Simulation summary

| formula | symmetry | system | theory | remark | result | experimental value |
|---|---|---|---|---|---|---|
| α-Zr | - | at 2 gigapascals | DFT-PBEsol | - | volume 22.0 Å³/atom | Zr (P63/mmc) at ambient pressure: volume = 23.28 Å³/atom (diffraction) |
| InGaGe | P63/mmc | on the lattice of InAlGe | DFT-PBEsol | doubtful | density of states within about 0.2 eV of the Fermi level 0.390 states/eV per atom | - |
| cubic perovskite TiPbO3 | - | - | DFT (r2SCAN) | - | calculated band gap 1.94 eV | - |
| In2AlAsSb2 | F222 | +1.5% biaxial strain in the (001) plane | TPSS | - | volume 25.1 Å³/atom | - |
| SbTe3 | R3m, #160 | - | PBE+D3 | - | density of states within about 0.2 eV of the Fermi level 0.644 states/eV per atom; mean Fermi velocity 7.488 10⁵ m/s | - |
| Pt2Mo-type VNi2 | Immm | -1.5% biaxial strain in the (100) plane | DFT (LDA) | - | mean Fermi velocity 3.316 10⁵ m/s; energy relative to the unstrained cell 7.162 meV/atom; mean in-plane stress, positive in tension -6.814 GPa | - |
| CO2 | C2, #5 | - | DFT-PBEsol | - | volume 9.2 Å³/atom | CO2 (Pa-3): volume = 14.82 Å³/atom (150 K, diffraction) |
| CoPd2NiGe4 | Pm | -1.5% uniaxial strain along [001] | SevenNet-0 (machine-learned potential) | doubtful: it relaxed to a cell whose proportions differ from the given one's by over 8% | energy relative to the unstrained cell 0.614 meV/atom; uniaxial stress, positive in tension -0.838 GPa | - |
| Al4NiCo2 | Cm, #8 | - | DFT (r2SCAN) | - | lattice constant a 8.966 Å; lattice constant b 3.022 Å; lattice constant c 6.333 Å; density 5.528 g/cm³; mean distance to the nearest neighbour 2.420 Å; β of the conventional cell 95.15 ° | - |
| wolframite-type ReMnO4 | P2/c, #13 | - | PBE+U | - | energy of formation -2.05 eV/atom | - |
| Li2FCl | P4/mmm, #123 | - | hybrid DFT (HSE06) | - | calculated smallest direct gap 8.070 eV | - |
| Ge2ZrTiO6 | P4mm, #99 | - | DFT-PBE | - | hole mass (harmonic mean over directions) 0.625 m_e | - |
| AlFeLa2O6 | P4/mmm, #123 | - | PBE+U | doubtful | largest spin moment on one atom 4.189 μB | - |
| Gd2O2Se | P-3m1, #164 | -3.6% strain applied along the [0001] axis | DFT-PBE | - | mean electron mass 1.66 m_e | - |
| V2O5 | I4/mmm, #139 | at 1.5 gigapascals | DFT-PBE | - | volume 15.5 Å³/atom | V2O5 (Pmmn) at ambient pressure: volume = 12.80 Å³/atom (292 K, diffraction) |
| CsCl-type AuMg | - | (111)-plane biaxial strain: -1.5% | EAM (force field) | - | volume 18.7 Å³/atom | unstrained AuMg (Pm-3m): volume = 17.48 Å³/atom (diffraction) |
| Al2In2AsSb3 | Pmm2, #25 | +1.6% (100) biaxial strain, out-of-plane dimension fixed | DFT-PBE | doubtful: the gap is so narrow that the bands may be crossed or inverted | calculated band gap 0.10 eV | - |
| Mn2P2S3Se3 | R3 | +3% biaxial strain in the (0001) plane, other dimensions held | rev-vdW-DF2 | - | mean distance to the nearest neighbour 2.245 Å; shortest distance from P to its first shell of neighbours 2.069 Å; longest distance from P to its first shell of neighbours 2.233 Å | - |
| Cu2BaPAs | P4mm, #99 | - | DFT (r2SCAN) | - | energy of formation -0.43 eV/atom | - |
| PtSn3S8 | R-3m, #166 | +1.6% (0001) biaxial strain, out-of-plane dimension fixed | DFT-PBE | - | calculated smallest direct gap 1.044 eV | - |
| Sn2GeSe3 | P-3m1, #164 | - | DFT-PBEsol | - | energy of formation -0.38 eV/atom | - |
| Li2K4AsP | Amm2, #38 | +3% (001) biaxial strain, out-of-plane dimension fixed | DFT-PBE | - | calculated smallest direct gap 0.824 eV | - |
| delta-WN | P-6m2, #187 | +3% (0001) biaxial strain, out-of-plane dimension fixed | DFT (r2SCAN) | - | density of states within about 0.2 eV of the Fermi level 0.515 states/eV per atom; mean Fermi velocity 6.923 10⁵ m/s; energy relative to the unstrained cell 46.98 meV/atom; mean in-plane stress, positive in tension 23.36 GPa | - |
| Pb2SnTiO6 | Pmm2 | - | SevenNet-0 (machine-learned potential) | without LO-TO splitting | top optical phonon 682 cm-1 | - |